First-principles data

Compound	Symmetry	Case	Theory	Result	observed
GdBi2O4(IO3)	Cm	-	r2SCAN+rVV10	largest atomic moment 6.88 μB; magnetisation 0.00 T; lead of parallel spins over the best other order -1 meV per magnetic atom	-
GdCo3Ni2	P6/mmm	transition: Curie	the spins' linear response (PBE+U, then linear spin waves)	magnon bandwidth by linear response 588 meV	-
Ag1 As1 Ba1	#194	-	r²SCAN	bulk modulus 50 GPa	-
β-NaFeO2-type lithium gallium disulfide	-	-	HSE06	volume 20 Å³ per atom	volume = 19.90 Å³/atom (diffraction)
Fe1 Rb1 S2	#71	-	r²SCAN	volume 27 Å³ per atom	-
Lu2 Na1 Nb1 O6	#4	-	HSE06	energy of formation -3.1 eV per atom	-
Eu1 F3 Li1	#194	-	r2SCAN+rVV10	density 4.94 g/cm³; energy above competing phases 114 meV/atom; cohesive energy 4.99 eV/atom; states at Fermi level 0.08 per eV per atom	-
Au1 I2 La2	#166	-	r2SCAN+D3	energy of formation -1.3 eV per atom	-
B2 Na1 Rh2	#70	-	r²SCAN	density 5.97 g/cm³; energy above competing phases 17 meV/atom; cohesive energy 5.20 eV/atom; states at Fermi level 0.24 per eV per atom	-
perovskite calcium ferrate(IV)	#62	-	r2SCAN+U	volume 11 Å³ per atom	-
C2H6SBr4	#11	-	r2SCAN+D4	energy of formation -0.2 eV per atom	-
BaZnAsF	P4/nmm	-	r²SCAN	calculated band gap 0.6 eV	-
O6 Sr2 Tc1 V1	#87	-	r2SCAN+U	calculated least direct gap 0.56 eV	-
antimony oxysulfide (Sb2OS2)	#14	-	r2SCAN+D4	net moment 0.0 μB per atom	-
Br2 K4 Se1	#166	-	G₀W₀@r2SCAN, before the exciton	calculated band gap by G0W0, before the exciton 4.64 eV	-
Na2 O4 Ti1 Zn1	#20	-	r²SCAN	density 3.30 g/cm³; energy above competing phases 27 meV/atom; cohesive energy 4.84 eV/atom	-
O3 Ti1 V1	#161	-	r2SCAN+U	volume 10 Å³ per atom	-
B4 Ir1 Pt1 V4	#47	-	r²SCAN	largest atomic moment 0.09 μB; magnetisation 0.01 T; size of the spin polarisation at Fermi level 0.0 %	-
Co1 Mg1 Ru1 Sn1	#216	-	r²SCAN	density 8.37 g/cm³; cohesive energy 4.07 eV/atom; states at Fermi level 0.288 per eV per atom	-
F5 Fe1 Mn1	#5	transition: Curie	r2SCAN+U fit to orders	Curie-Weiss temperature by the fit to orders -458 K; magnon bandwidth by the fit to orders 49 meV	-
Bi1 Cs1 Ge1 S4	#4	-	r2SCAN+rVV10	density 4.55 g/cm³; energy above competing phases -19 meV/atom; cohesive energy 3.61 eV/atom	Bi1 Cs1 Ge1 S4 (monoclinic): density = 4.482 g/cm³ (153 K, calculated from X-ray cell)
YNi2Al3	P6/mmm	-	PBE	volume 16 Å³ per atom	-
CsBiSe2	R-3m	-	PBE	calculated band gap 1.0 eV	-
Ag1 Hg1 Se1 Te1 Tl1	#36	-	an optimally tuned hybrid (PBE-based, with a spin-orbit correction)	calculated excess of the least direct gap over the band gap, by the optimally tuned hybrid 0.27 eV	-